CsCuO (Cmcm): calculated and measured properties

### Volume
| source | value | notes |
|---|---|---|
| WC | 25.43 Å³/atom | calculated |
| RPBE+D3 | 28.48 Å³/atom | calculated |
| DFT (r2SCAN) | 26.08 Å³/atom | calculated |
| DFT-PBE | 27.4 Å³/atom | calculated |
| PET-OMat-S (machine-learned potential) | 26.83 Å³/atom | calculated |
| SevenNet-0 (machine-learned potential) | 27.31 Å³/atom | calculated |
| MS-PBEl | 27.76 Å³/atom | calculated |
| DFT-PBEsol | 25.4 Å³/atom | calculated |
| MACE-MPA-0 (machine-learned potential) | 26.4 Å³/atom | calculated |
| DFT (LDA) | 23.48 Å³/atom | calculated |
| AM05 | 25.1 Å³/atom | calculated |
| hybrid DFT (HSE06) | 27.01 Å³/atom | calculated |
| rev-vdW-DF2 | 25.95 Å³/atom | calculated |
| MACE-MPA-0+D3(BJ) (machine-learned potential) | 24.98 Å³/atom | calculated |
| expt. | 25.60 Å³/atom | diffraction |